| Formula | Space group | Method | Result | lab value |
|---|---|---|---|---|
| SrCuScSeS2 | Cmcm | r2SCAN shifted to the HSE06 gap | refractive index along the a axis at 589 nm 2.84; refractive index for 589 nm light polarised parallel to the b-axis 2.68; refractive index at 589 nm for light polarized along c 2.95 | - |
| C10H16B2N2O2 | C2/c | r2SCAN+rVV10 shifted to the HSE06 gap | refractive index for 589 nm light polarised at an angle of 44° to the a-axis 1.54; n (λ = 589 nm, E at 42° to c) 1.80; refractive index for 589 nm light polarised parallel to the b-axis 1.88 | - |
| C7H7ClO2S | P21/c | r2SCAN+rVV10 shifted to the HSE06 gap | n (λ = 589 nm, E at 9° to c) 1.65; refractive index for 589 nm light polarised parallel to the b-axis 1.80; refractive index at 589 nm for light polarized almost perpendicular to the bc plane 1.91 | - |
| CrSbSe | P21/c | r2SCAN shifted to the HSE06 gap | refractive index for 589 nm light polarised at an angle of 48° to the a-axis 4.18; refractive index for 589 nm light polarised parallel to the b-axis 4.80; n (λ = 589 nm, E at 32° to c) 5.14 | - |
| GaPSe4 | P222 | r2SCAN+rVV10 shifted to the HSE06 gap | refractive index along the a axis at 589 nm 2.67; refractive index for 589 nm light polarised parallel to the b-axis 2.64; refractive index at 589 nm for light polarized along c 2.50 | - |
| VOCl | Pmmn | r2SCAN+U+rVV10 shifted to the HSE06 gap | refractive index along the a axis at 589 nm 2.09; refractive index for 589 nm light polarised parallel to the b-axis 2.02; refractive index at 589 nm for light polarized along c 2.00 | - |
| MnFeP4O12 | C2/c | r2SCAN+U shifted to the HSE06 gap | refractive index for 589 nm light polarised at an angle of 43° to the a-axis 1.64; refractive index for 589 nm light polarised parallel to the b-axis 1.65; n (λ = 589 nm, E at 14° to c) 1.67 | - |
| KBa2IO6 | R-3 | r2SCAN shifted to the HSE06 gap | ordinary-ray index of refraction at a wavelength of 589 nm 1.84; refractive index at 589 nm for light polarized along c 1.83 | - |
| CeInSn2Br8 | P2/m | r2SCAN+U shifted to the HSE06 gap | refractive index for 589 nm light polarised at an angle of 39° to the a-axis 2.09; n (λ = 589 nm, E at 41° to c) 2.12; refractive index for 589 nm light polarised parallel to the b-axis 2.12 | - |
| NbSeSBr2 | P-1 | r2SCAN+rVV10 shifted to the HSE06 gap | n (λ = 589 nm, E at 15° to c) 2.61; refractive index at 589 nm for light polarized at 58° to b 2.75; refractive index for 589 nm light polarised at an angle of 23° to the a-axis 2.85 | - |
| Ga2VCl8 | C2/c | r2SCAN+U+rVV10 shifted to the HSE06 gap | n(589 nm) for E ⊥ bc 1.78; refractive index for 589 nm light polarised parallel to the b-axis 1.81; refractive index at 589 nm for light polarized along c 1.83 | - |
| Rb3In3SnO8 | R-3m | r2SCAN shifted to the HSE06 gap | ordinary-ray index of refraction at a wavelength of 589 nm 1.89; refractive index at 589 nm for light polarized along c 1.81 | - |
| Rb2PbCl4 | Pbam | r2SCAN shifted to the HSE06 gap + SOC | refractive index along the a axis at 589 nm 1.79; refractive index for 589 nm light polarised parallel to the b-axis 1.81; refractive index at 589 nm for light polarized along c 1.83 | - |
| CrW2TeO12 | P1 | r2SCAN shifted to the HSE06 gap | refractive index at 589 nm for light polarized at 38° to b 2.33; n (λ = 589 nm, E at 43° to c) 2.49; refractive index for 589 nm light polarised at an angle of 14° to the a-axis 2.54 | - |
| KAu(IO3)4 | C2 | r2SCAN shifted to the HSE06 gap | refractive index for 589 nm light polarised parallel to the b-axis 1.98; refractive index along the a axis at 589 nm 2.12; refractive index at 589 nm normal to the ab plane 2.23 | - |
| Sr2SbH | P4/nmm | r2SCAN+rVV10 shifted to the HSE06 gap | ordinary-ray index of refraction at a wavelength of 589 nm 3.27; refractive index at 589 nm for light polarized along c 3.25 | - |
| Na3AcPu2S6 | C2/m | r2SCAN shifted to the HSE06 gap | refractive index at 589 nm normal to the ab plane 2.09; refractive index at 589 nm for light polarized at 27° to b 2.29; refractive index for 589 nm light polarised at an angle of 27° to the a-axis 2.32 | - |
| C10H10BaO8S2 | C2/c | r2SCAN+rVV10 shifted to the HSE06 gap | n (λ = 589 nm, E at 5° to c) 1.75; refractive index for 589 nm light polarised parallel to the b-axis 1.89; refractive index at 589 nm for light polarized almost perpendicular to the bc plane 1.92 | - |
| BaMg(CO3)2 | R-3m | r2SCAN shifted to the HSE06 gap | ordinary-ray index of refraction at a wavelength of 589 nm 1.72; refractive index at 589 nm for light polarized along c 1.54 | refractive index = 1.694 (at 589 nm, in the basal plane, 298 K, immersion), refractive index = 1.519 (at 589 nm, along c, 298 K, immersion) |
| RbGaSnF6 | P3 | r2SCAN shifted to the HSE06 gap | ordinary-ray index of refraction at a wavelength of 589 nm 1.62; refractive index at 589 nm for light polarized along c 1.57 | - |
| RbLiPa2S5 | I4/mcm | r2SCAN shifted to the HSE06 gap | ordinary-ray index of refraction at a wavelength of 589 nm 1.82; refractive index at 589 nm for light polarized along c 2.50 | - |
| Y12Ge5S28 | P1 | r2SCAN shifted to the HSE06 gap | n (λ = 589 nm, E at 41° to c) 2.79; refractive index for 589 nm light polarised at an angle of 33° to the a-axis 2.80; refractive index at 589 nm for light polarized at 40° to b 2.84 | - |
| CaAg2F4 | Cmmm | r2SCAN shifted to the HSE06 gap | refractive index along the a axis at 589 nm 1.61; refractive index for 589 nm light polarised parallel to the b-axis 1.60; refractive index at 589 nm for light polarized along c 1.62 | - |
| FrCaPS4 | P21/m | r2SCAN+rVV10 shifted to the HSE06 gap | n (λ = 589 nm, E at 48° to c) 2.11; refractive index for 589 nm light polarised parallel to the b-axis 2.13; refractive index for 589 nm light polarised at an angle of 28° to the a-axis 2.16 | - |
| KIn2NpCl6 | R3 | r2SCAN+rVV10 shifted to the HSE06 gap | ordinary-ray index of refraction at a wavelength of 589 nm 1.86; refractive index at 589 nm for light polarized along c 1.87 | - |
| Rb3TaTe2Se2 | Fmm2 | r2SCAN+rVV10 shifted to the HSE06 gap | refractive index along the a axis at 589 nm 2.34; refractive index for 589 nm light polarised parallel to the b-axis 2.52; refractive index at 589 nm for light polarized along c 2.38 | - |
| TlZnInS3 | P21/m | r2SCAN+rVV10 shifted to the HSE06 gap | n (λ = 589 nm, E at 28° to c) 2.74; refractive index for 589 nm light polarised parallel to the b-axis 2.82; refractive index for 589 nm light polarised at an angle of 11° to the a-axis 2.94 | - |
| C8H14O12Sr2 | P21/c | r2SCAN+rVV10 shifted to the HSE06 gap | refractive index for 589 nm light polarised at an angle of 59° to the a-axis 1.57; refractive index for 589 nm light polarised parallel to the b-axis 1.58; n (λ = 589 nm, E at 21° to c) 1.66 | - |
| K2RaTa2O7 | I4/mmm | r2SCAN shifted to the HSE06 gap | ordinary-ray index of refraction at a wavelength of 589 nm 2.01; refractive index at 589 nm for light polarized along c 2.05 | - |
| Li2CuI4 | P-42m | r2SCAN+rVV10 shifted to the HSE06 gap | ordinary-ray index of refraction at a wavelength of 589 nm 1.90; refractive index at 589 nm for light polarized along c 2.01 | - |
| InUBr5 | C2/c | r2SCAN+U shifted to the HSE06 gap | n (λ = 589 nm, E at 11° to c) 1.94; refractive index for 589 nm light polarised parallel to the b-axis 2.05; refractive index for 589 nm light polarised at an angle of 35° to the a-axis 2.10 | - |
| Pr2TeS2 | P-3m1 | r2SCAN+rVV10 shifted to the HSE06 gap | ordinary-ray index of refraction at a wavelength of 589 nm 2.86; refractive index at 589 nm for light polarized along c 2.79 | - |